Computed values

Compound; Space group; System; observed; Method; Remark; Result
KLuS2; R-3m; on the lattice of KInS2; -; SCAN; -; calculated lowest direct band-gap energy E_dir 3.437 eV
Pb7Ge9; P3m1; -; -; HISS+SOC; -; V/N 29.6 Å3/atom
HfNi4Cu; F-43m; -; -; DFT (PBEsol); without LO-TO splitting; ω_max(Γ) 418 cm⁻¹
ZnInGaTe3S; P1; -; -; r2SCAN+D3(BJ); -; ΔH_mix relative to ZnInGaTe4 (I-4) and ZnInGaS4 (I-4) 26.28 meV atom⁻¹
TaRh2Zn; Fm-3m; -; -; rev-vdW-DF2; -; "average DOS within approximately ±0.2 eV of the Fermi level 0.752 states/eV per atom; average Fermi velocity 2.936 10⁵ m/s"
ScNb2Si; P4/mmm; on the lattice of ScNb2Al; -; PET-OMat-S (machine-learned potential); -; softest optical mode frequency at q = 0 (negative if unstable) 118.4 cm⁻¹
CsAgBr2; P4/nmm; -; -; DD-r2SCANH; -; calculated lowest direct band-gap energy E_dir 5.065 eV
K2NaIrH6; Fm-3m; +1.6% biaxial strain in the (110) plane, other dimensions held; -; hybrid DFT (HSE06); -; calculated band gap 3.79 eV
TeSeO4; Ima2; -; TeSeO4 (P1): volume = 15.14 Å³/atom (diffraction); MACE-MPA-0 (machine-learned potential); -; V/N 16.9 Å3/atom
FrAu3S2; P-3m1; -; -; DFT (r2SCAN); -; E_form -0.57 eV per atom
AgCu8; I4/mmm; -; -; DFT (r2SCAN); -; softest optical mode frequency at q = 0 (negative if unstable) 61.87 cm⁻¹
KLaSn2O6; Imm2; on the lattice of KLaTi2O6; -; evGW0@r2SCAN; -; calculated band gap 5.60 eV
idealized high-cristobalite GaPO4; -; -; GaPO4 (trigonal, P3121): formation enthalpy = -1413 kJ/mol; optB86b-vdW; -; E_form -2.13 eV per atom
Si7Ge9; P3m1; +0.8% uniaxial strain along [0001]; -; DFT (PBEsol); without LO-TO splitting; ω_max(Γ) 476 cm⁻¹
Zn3PdAg; C2/c; -; -; r2SCAN+rVV10; -; E_form -0.24 eV per atom
CaNb2Ru3; P4/mmm; -; -; DFT (PBEsol); -; V/N 16.8 Å3/atom
GeSi5C6; Pmm2; -; -; hybrid DFT (HSE06); -; E_form -0.20 eV per atom
SrCaBi2O6; R3; -; -; r2SCAN+D3(BJ)-ATM; -; calculated band gap 2.45 eV
wurtzite SiC; -; +3.6% shear strain between [11-20] and [1-100]; unstrained SiC (3C (zinc blende), F-43m): highest zone-centre phonon = 797.5 cm⁻¹ (292 K, FTIR reflectance); DFT (r2SCAN); without LO-TO splitting; ω_max(Γ) 848 cm⁻¹
MoRu2RhAl2; P4mm; -; -; PET-OMat-S (machine-learned potential); -; K0 216 GPa
SrMg2AsP; P3m1; 1 + 1 superlattice; -; SOGGA; -; "hole effective mass (harmonic mean over directions) 0.281 m0; GH 40.12 GPa; Hill Young's modulus EH 96.79 GPa; highest Γ-point phonon frequency of the simulation cell 296.9 cm⁻¹; polycrystalline Poisson's ratio ν (Hill average) 0.206; longitudinal wave speed cL in a polycrystal 5.629 km/s"
Ga3AsN2; Cmc21; -; -; DFT (PBEsol); -; softest optical mode frequency at q = 0 (negative if unstable) 95.34 cm⁻¹
A15 Ti3Au; -; -; -; PBEsol+SOC; -; average DOS within approximately ±0.2 eV of the Fermi level 0.990 states/eV per atom
Zr5Al; Cmmm; on the lattice of Zr5In; -; hybrid DFT (HSE06); -; calculated band gap 0.00 eV
Mo3Bi; Pm-3n; -; -; DFT (PBEsol); -; V/N 17.0 Å3/atom
chalcopyrite CdGeAs2; -; +1.5% uniaxial strain along [110]; -; DFT (PBEsol); -; "energy difference ΔE with respect to the unstrained lattice 1.303 meV atom⁻¹; longitudinal stress in uniaxial tension (+) or compression (−) 1.105 GPa"
NaBaSrO6I; F-43m; -; -; hybrid DFT (HSE06); -; V/N 14.0 Å3/atom
Na4In2PSb; Amm2; -; -; optB88-vdW; -; V/N 26.8 Å3/atom
CH5NO2; Pc; at 4 GPa; -; HSE06+D3(BJ); -; calculated band gap 6.02 eV
VNbRh6; P4/mmm; -; -; DFT (r2SCAN); -; "mass per unit volume 11.32 g/cm3; average nearest-neighbor distance ⟨dNN⟩ 2.674 Å; a-axis length 5.410 Å; c 3.815 Å; ⟨d⟩ from the Nb site to its 12 NNs 2.721 Å"
B1 MgSe; -; -1.2% uniaxial strain along [001]; -; PBEsol on HSE06 bands with spin–orbit coupling; -; "mean mobility of electrons over crystal directions at room temperature 141.7 cm2/V·s; electron mobility parallel to the applied stress at room temperature 115.8 cm2/V·s; average electron mobility perpendicular to the stress at room temperature 154.7 cm2/V·s; orientation-averaged mobility of holes at room temperature 25.14 cm2/V·s; hole mobility parallel to the applied stress at room temperature 22.28 cm2/V·s; average μh normal to the stress axis at room temperature 26.56 cm2/V·s"
HfPt2Au; I4/mmm; +0.5% biaxial strain in the (001) plane; -; DFT (r2SCAN); -; "average DOS within approximately ±0.2 eV of the Fermi level 0.273 states/eV per atom; average Fermi velocity 7.190 10⁵ m/s; energy difference ΔE with respect to the unstrained lattice 0.655 meV atom⁻¹; mean biaxial stress (tension positive) 1.373 GPa"